Q: What does TPSS give for cubic TaCoSi in No. 216?
A: The theoretical min. direct gap is 1.593 eV.

Q: What does WC give for monoclinic Y5InN6 in No. 10?
A: The theoretical min. direct gap is 0.554 eV.

Q: What does DD-PBE0 give for triclinic C3H7AsO2 in No. 2?
A: The theoretical min. direct gap is 7.500 eV.

Task: estimate the r2SCAN+D3(BJ) result for rhombohedral ordered InP0.5As0.5 in No. 166.
Answer: theoretical min. direct gap 0.498 eV

Task: estimate the revM11 result for C7BrF4N in Pna21 (at 1 GPa).
Answer: theoretical min. direct gap 9.314 eV

Q: What does HSE06 give for AgNaAl2Te4 in I-4?
A: The theoretical min. direct gap is 2.386 eV.

Task: estimate the HSE06+D3 result for rhombohedral GaSCl in No. 160 (lattice fixed to that of AlSCl).
Answer: theoretical min. direct gap 4.008 eV, Voigt–Reuss–Hill shear modulus 12.97 GPa, Hill Young's modulus EH 32.92 GPa, C11 94.76 GPa, C12 26.93 GPa and C13 4.00 GPa

Task: estimate the HSE06 result for orthorhombic MgCdHgSe3 in No. 20 (lattice fixed to that of MgCdHgS3).
Answer: theoretical min. direct gap 2.268 eV

Task: estimate the HSE12s result for trigonal sodium hexafluorostannate (Na2SnF6) in No. 162.
Answer: theoretical min. direct gap 8.336 eV

Task: estimate the DD-r2SCANH result for monoclinic C16H6S6 in No. 15.
Answer: theoretical min. direct gap 2.944 eV

Q: What does GW (G0W0@r2SCAN) give for orthorhombic ordered K2MgSn0.5Si0.5 in No. 38?
A: The theoretical min. direct gap is 0.973 eV.

Task: estimate the B3PW91 result for tetragonal copper zinc germanium selenide (Cu2ZnGeSe4) in No. 82.
Answer: theoretical min. direct gap 1.421 eV
As measured, it has a band gap of 1.38 eV (powder, diffuse reflectance).